First-principles data

Q: What does DFT-r2SCAN give for the (110) surface of In9O8 (space group Fm-3m)?
A: The γ_surf is 0.51 J/m^2.

Q: What does DFT-HSE06 give for pyrochlore Y2Ge2O7?
A: The calculated E_g is 5.19 eV.

Q: What does a calculation of effective masses (r²SCAN on HSE06+D3's structure, without spin-orbit coupling) give for orthorhombic TeO2 (space group Pbca)?
A: The electron density-of-states effective mass is 0.92 m0, the hole DOS mass is 1.93 m0, the average hole effective mass is 1.58 m0, the smallest splitting between the lowest and next conduction bands near the conduction band minimum is 0.35 eV, the electron effective mass in the lightest direction is 0.64 m0 and the electron effective mass in the heaviest direction is 1.34 m0.

Task: estimate the r²SCAN+rVV10 result for beta-HgS (space group F-43m).
Answer: cell volume per atom 25.6 A^3/atom
Measurements on it find a volume of 25.05 Å³/atom (diffraction).

Task: estimate the DFT-r2SCAN result for monoclinic ScGa3N4 (space group Cm).
Answer: static k value 11.0

Task: estimate the DFT-r2SCAN result for CaY4Ni2Bi (space group I4/mcm).
Answer: Fermi velocity 2.18 10⁵ m/s

Task: estimate the r²SCAN with the gap of HSE06, with independent particles result for triclinic CuGaGeSiAs2P2 (space group P1).
Answer: highest principal refractive index n_max (1550 nm) 3.58

Task: estimate the DFT-PBEsol result for hexagonal MoP.
Answer: electron-phonon resistivity at 300 K 10.1 μΩ·cm

Task: estimate the DFT-r2SCAN result for tetragonal NaCa3Mn4Sn4 (space group P4mm).
Answer: cell volume per atom 25.0 A^3/atom

Task: estimate the G0W0@r²SCAN, with spin-orbit coupling where it matters, at 300 K result for cubic PdGeS (space group P2_13) (start: r²SCAN, carriers: electrons).
Answer: n-type DOS effective mass m_d* at the G₀W₀ level 3.23 m0

Task: estimate the r²SCAN+rVV10 result for Ge3W4Te8I6 (space group P312).
Answer: cell volume per atom 31.0 A^3/atom

Task: estimate the DFT-r2SCAN result for monoclinic RbSb2O4(PO4) (space group C2/c).
Answer: calculated E_g 3.21 eV

Task: estimate the r²SCAN+U result for orthorhombic Mg3MnO4 (space group Cmmm).
Answer: shear modulus G 112 GPa and modulus of elasticity 274 GPa

Task: estimate the r²SCAN+U result for monoclinic LiCuO2 (space group P2_1/c).
Answer: formation energy per atom -1.21 eV per atom

Q: What does DFT-r2SCAN give for orthorhombic TlCl (space group Cmmm)?
A: The cell volume per atom is 31.4 A^3/atom.
In the lab, TlCl (Pm-3m) shows a volume of 29.68 Å³/atom (diffraction).

Task: estimate the G0W0@r²SCAN result for hexagonal HfSe (space group P-6m2).
Answer: excited-electron lifetime at 2 eV from one-shot GW 13.2 fs, mean free path for inelastic scattering of 2 eV electrons at the G0W0 level 7.8 nm, mean free path for inelastic scattering of 5 eV electrons at the G0W0 level 1.1 nm, τ_h at 2 eV (G₀W₀) 11.8 fs and inelastic scattering length of holes at 2 eV in the G0W0 approximation 5.0 nm